Calculated properties

- chalcopyrite MgSiN2 [I-42d]: DFT-HSE06 calculated minimum vertical gap between the valence and conduction bands 4.97 eV, density ρ 3.17 g/cm³ [measured: MgSiN2 (Pna21): smallest direct gap = 6.35 eV (film, optical transmittance), density = 3.12 g/cm³ (X-ray density, X-ray powder diffraction)]
- U<sub>2</sub>Si [C2/m, No. 12]: DFT-r2SCAN enthalpy of formation -0.3 eV atom⁻¹
- Bi<sub>2</sub>Ge<sub>2</sub>Po<sub>2</sub>Te<sub>3</sub> [P3m1, No. 156]: r²SCAN+D4 density ρ 7.78 g/cm³, energy relative to competing phases 48 meV per atom
- rock-salt RbI [Fm-3m]: rev-vdW-DF2 enthalpy of formation -1.5 eV atom⁻¹ [measured: formation enthalpy = -79 kcal/mol (298 K)]
- Ni<sub>9</sub>Hf<sub>5</sub>Sc<sub>5</sub> [I-4, No. 82]: DFT-r2SCAN calculated bandgap 0.0 eV
- Cd<sub>2</sub>SrP<sub>2</sub> [P-3m1, No. 164]: DFT-PBE enthalpy of formation -0.6 eV atom⁻¹
- K2Na2OCl2 [I4/mmm]: DFT-r2SCAN magnetic moment per atom 0.0 μB per atom
- AgTaO<sub>3</sub> (silver tantalate) [Cmcm, No. 63]: r²SCAN+rVV10 density ρ 9.09 g/cm³, energy relative to competing phases 87 meV per atom, atomization energy per atom 6.20 eV atom⁻¹ [measured: AgTaO3 (perovskite type): density = 9.244 g/cm³ (X-ray cell volume)]
- ScRbCl<sub>3</sub> [Imma, No. 74]: DFT-HSE06 HSE06 band gap 0.70 eV
- Sn<sub>2</sub>MgO<sub>5</sub> [Cm, No. 8]: DD-r²SCANH with spin-orbit coupling smallest vertical gap relative to the band gap E<sub>g</sub>, both from DD-r2SCANH 0.20 eV
- V2O2F [C2/m]: r²SCAN+rVV10 magnetic moment per atom 0.0 μB per atom
- Na2Mn5Ge2O10 [C2]: r²SCAN+U average volume per atom 14 Å^3/atom
- Al<sub>5</sub>Mn<sub>5</sub>Li<sub>2</sub> [P4/mmm, No. 123]: DFT-r2SCAN enthalpy of formation -0.2 eV atom⁻¹
- NaMnSbO3 [P-1]: DFT-HSE06 HSE06 band gap 3.50 eV
- Fe<sub>2</sub>BiPbRbS<sub>6</sub> [C2/m, No. 12]: r²SCAN linear response, Monte Carlo antiferromagnetic ordering temperature T_N from linear-response exchange parameters 586 K
- Ce3Sb [Pm-3m]: DFT-PBE average volume per atom 27 Å^3/atom
- KGaS<sub>2</sub> (potassium gallium disulfide) [I-42d, No. 122]: r²SCAN+rVV10 enthalpy of formation -1.2 eV atom⁻¹
- Pd<sub>3</sub>TlSe<sub>5</sub> [P31m, No. 157]: DFT-r2SCAN magnetic moment per atom 0.0 μB per atom
- α-NaMnO2 [C2/m]: r²SCAN+rVV10 calculated minimum vertical gap between the valence and conduction bands 2.01 eV
- La<sub>2</sub>SeS<sub>2</sub> [Pnma, No. 62], gap: HSE06, wavelength: 589, thickness: 500: r²SCAN+D4 with independent particles and HSE06's gap, where absorption reaches 1 per μm photon energy at α = 1 × 10⁴ cm⁻¹ 2.31 eV
- SnPt<sub>2</sub>Tm [P6<sub>3</sub>/mmc, No. 194]: DFT-PBE average volume per atom 20 Å^3/atom
- LiSrAs [P63/mmc], no spin: DFT-r2SCAN average volume per atom 24 Å^3/atom [measured: LiSrAs (Pnma): volume = 23.13 Å³/atom (295 K, diffraction)]
- NiCuRb<sub>2</sub>F<sub>6</sub> [C2, No. 5]: r²SCAN+U enthalpy of formation -2.5 eV atom⁻¹
- BaCuMnO3 [C2/c]: DFT-r2SCAN average volume per atom 15 Å^3/atom
- CuSr [P6<sub>3</sub>/mmc, No. 194]: DFT-r2SCAN density ρ 4.02 g/cm³, atomization energy per atom 2.92 eV atom⁻¹, DOS at E<sub>F</sub> 0.51 per eV per atom
- Ba2SrIrO6 [Fm-3m]: DFT-r2SCAN enthalpy of formation -2.3 eV atom⁻¹
- PdKF<sub>3</sub> [Fd-3m, No. 227]: DFT-r2SCAN density ρ 3.97 g/cm³, atomization energy per atom 3.52 eV atom⁻¹ [measured: PdKF3 (orthorhombic, GdFeO3 type, Pnma): density = 4.4 g/cm³ (calculated from X-ray cell)]
- Ba(OH)<sub>2</sub>·H<sub>2</sub>O [Cm, No. 8]: r²SCAN+rVV10, at 300 K with vibrations phonon-corrected volume V at 300 K from the r2SCAN meta-GGA 10.29 Å^3/atom
- Ir<sub>5</sub>Ca<sub>2</sub>B<sub>4</sub> [Fmmm, No. 69]: DFT-PBE average volume per atom 14 Å^3/atom
- LiAlTe<sub>2</sub> (lithium aluminum ditelluride) [I-42d, No. 122]: r²SCAN+rVV10 average volume per atom 30 Å^3/atom
- Pd<sub>3</sub>U<sub>3</sub>Sb<sub>4</sub> [I-43d, No. 220]: DFT-PBE largest site-resolved magnetic moment 1.99 μB, net magnetization 0.30 T, abs(P(E<sub>F</sub>)) 99 %, energy advantage of parallel spin alignment over the best alternative arrangement 6 meV per magnetic atom
- CrSrO<sub>2</sub> [Amm2, No. 38]: r²SCAN+U density ρ 4.98 g/cm³